At the r2SCAN meta-GGA level, ordered BaMgSi0.5Ge0.5 (Pmc21) (remark: without LO-TO splitting) shows a highest zone-center phonon of 257 cm-1.
At the DFT (PBEsol) level, SnGe2 (I41/amd) (remark: without LO-TO splitting) shows a highest zone-center phonon of 242 cm-1.
At the vdW-DF2 level, Mn2CaO8 (P-3m1) shows a formation energy of -1.94 eV/atom.
According to GW (G0W0 from PBEsol), HgBe2ZnS2Se2 (Cmm2) has a calculated band gap of 2.30 eV.
According to DFT (PBEsol), NiCu3La6 (Amm2) (ε_[010] = +1%, uniaxial) (remark: without LO-TO splitting) has a highest zone-center phonon of 128 cm-1.
According to DFT (PBEsol), Fe2Sb2O7 (C2/m) (remark: not the ground state) has a density of 5.125 g/cm³, a mean distance to the nearest neighbour of 1.950 Å, a lattice constant b of 8.656 Å, a lattice constant c of 5.430 Å and a mean distance from the Sb site to its 4 nearest neighbours of 1.954 Å.
According to AM05, Zn2Hg5Se7 (I-4m2) (remark: doubtful: it includes the strain energy of another functional's geometry) has a formation energy of -0.34 eV/atom.
According to DFT (PBEsol), TiSi3O8 (Cmmm) has a calculated band gap of 1.75 eV.
According to r2SCAN meta-GGA, GaAuBa4 (P4/mmm) has a formation energy of -0.43 eV/atom.
At the r2SCAN meta-GGA level, AlGaPN (P-4m2) shows a density of states within about 0.2 eV of the Fermi level of 0.059 states/eV per atom, a shear modulus (Hill average) of 75.53 GPa, a Young's modulus (Hill average) of 189.2 GPa, an elastic constant C11 of 246.6 GPa, an elastic constant C12 of 45.52 GPa and an elastic constant C13 of 95.73 GPa.
At the DFT (PBEsol) level, BiSbF6 (Amm2) shows a highest zone-centre vibration of the computed cell of 419.9 cm⁻¹.
According to PET-OMAD-S (machine-learned potential), ZnAg2GeTe4 (I-4) has a shear modulus (Hill average) of 16.39 GPa, a Young's modulus (Hill average) of 44.01 GPa, an elastic constant C11 of 61.39 GPa, an elastic constant C12 of 40.30 GPa, an elastic constant C13 of 39.82 GPa and an elastic constant C33 of 57.68 GPa.
At the rMGGAC level, InAl5As3Bi3 (P3m1) (same cell size and shape as InAl5As3Sb3) shows a calculated band gap of 0.84 eV.
According to AFQMC, CaBa2F6 (Immm) has a cohesive energy of 5.352 eV/atom.
According to WC, cooperite (platinum(II) sulfide) has a volume of 18.5 Å³/atom. As measured, it has a volume of 18.36 Å³/atom (diffraction).
At the DFT (PBEsol) level, Ce2BaSe3 (P-3m1) shows a transverse speed of sound in a polycrystal of 2.291 km/s and an elastic Debye temperature of 250.0 K.
According to r²SCAN+D3(BJ)-ATM, KHBr2 (C2/c) (same cell size and shape as KHI2) (remark: without LO-TO splitting) has a highest zone-center phonon of 971 cm-1.
At the r2SCAN meta-GGA level, NiSiO3 (nickel metasilicate) (R-3) (same cell size and shape as NiGeO3) shows a calculated band gap of 2.47 eV.
At the r²SCAN+rVV10 level, PbBr3 (C2/m) (+2.25% shear strain between [100] and [010]) shows a mean distance to the nearest neighbour of 2.861 Å, a shortest distance from Pb to its first shell of neighbours of 2.979 Å and a longest distance from Pb to its first shell of neighbours of 3.222 Å.
According to r2SCAN meta-GGA, Sc2InGaN4 (R3m) has a density of 6.131 g/cm³, a mean distance to the nearest neighbour of 2.217 Å, a lattice constant a of 3.174 Å, a lattice constant c of 30.78 Å and a mean distance from the Ga site to its 6 nearest neighbours of 2.175 Å.
According to DFT (PBEsol), ZnNaAs (P63mc) has a volume of 18.8 Å³/atom.
According to DFT (PBEsol), InGa3AlN5 (Imm2) (remark: without LO-TO splitting) has a highest zone-center phonon of 729 cm-1.
At the DFT (PBEsol) level, ZnMg2O3 (I4/mmm) shows a calculated smallest direct gap of 3.318 eV.
According to PBE0, Cu2Mg2Ca3As4 (P-3m1) (same cell size and shape as Sr3Mg2Cu2As4) has a calculated smallest direct gap of 1.580 eV.